DFT results

NaZnPbSb (F4̄3m, No. 216) by DFT (LDA) -> volume 24.9 Å³ per atom
Ag₄Ir₅ (I4/mmm, No. 139) by DFT-PBEsol -> volume 15.1 Å³ per atom
Cd4HfGeO8 (C2/m) by SevenNet-l3i5 (machine-learned potential) -> volume 14.0 Å³ per atom
ZrTiSe₃Te (Cm, No. 8) by r²SCAN+rVV10 -> volume 25.4 Å³ per atom
In₂GaP₂As (I4mm, No. 107) by DFT (LDA) -> volume 19.8 Å³ per atom
Ti₁₂Cu₃Ni (I4/mmm, No. 139) by DFT-PBEsol -> volume 15.1 Å³ per atom
ZrTi₂VC₄ (C2/m, No. 12), biaxial ε∥ = -1.2%, (001) plane by DFT-PBEsol -> volume 10.1 Å³ per atom
BaAl₂Ga₂O₇ (P6₃/m, No. 176) by PET-OMAD-S (machine-learned potential) -> volume 12.3 Å³ per atom
TiNiAl₆ (C2, No. 5) by DFT-PBEsol -> volume 14.7 Å³ per atom
C6H7FO3 (P1) by HSE06+D3 -> volume 8.3 Å³ per atom [lab value: volume 8.39 Å³/atom (150 K, diffraction)]
β-acetonitrile (C₂H₃N) (Cmc2₁, No. 36), at p = 2 GPa by SevenNet-0+D3(BJ) (machine-learned potential) -> volume 8.4 Å³ per atom [lab value: C2H3N (Cmc21) at ambient pressure: volume 10.74 Å³/atom (206 K, diffraction)]
Ba₂WO₅ (Pnma, No. 62), biaxial ε∥ = +1.5%, (001) plane by PET-OMAD-S (machine-learned potential) -> volume 15.4 Å³ per atom
C₆H₁₄N₄O₆ (P2₁/c, No. 14) by rVV10 -> volume 8.5 Å³ per atom [lab value: volume 9.47 Å³/atom (300 K, diffraction)]
NiAs-type IrSn, biaxial ε∥ = -1.5%, (112̄0) plane by DFT (LDA) -> volume 18.9 Å³ per atom [lab value: unstrained IrSn (P63/mmc): volume 19.05 Å³/atom (diffraction)]
Pt₄Cd₂InGa (P4/mmm, No. 123) by BEEF-vdW -> volume 17.5 Å³ per atom
SrCuMnGe₂ (I4̄m2, No. 119), +2% uniaxial strain parallel to [001] by DFT-HSE06 (remark: doubtful) -> volume 20.2 Å³ per atom
Ba₂ZrGeO₆ (I4/mmm, No. 139) by MACE-MPA-0 (machine-learned potential) -> volume 13.7 Å³ per atom
Hf2TaB6 (P6/mmm) by SCAN -> volume 9.5 Å³ per atom
Cu₂In (C2/m, No. 12) by DFT-r2SCAN -> volume 15.0 Å³ per atom
tetragonal SrCuO₂, +1.5% uniaxial strain parallel to [001] by DFT-PBEsol -> volume 13.2 Å³ per atom
CaAu₂Sn₇ (I4/mmm, No. 139) by r²SCAN+rVV10 -> volume 25.8 Å³ per atom
Co₂N (Pbcn, No. 60) by HSE03 -> volume 8.7 Å³ per atom [lab value: Co2N (Pnnm): volume 9.52 Å³/atom (diffraction)]
Ni₅SnSb (P4/mmm, No. 123) by DFT-r2SCAN -> volume 13.9 Å³ per atom
Ga₅N₄Sb (R3m, No. 160), biaxial ε∥ = -0.5%, (0001) plane by GFN1-xTB (tight binding) -> volume 14.8 Å³ per atom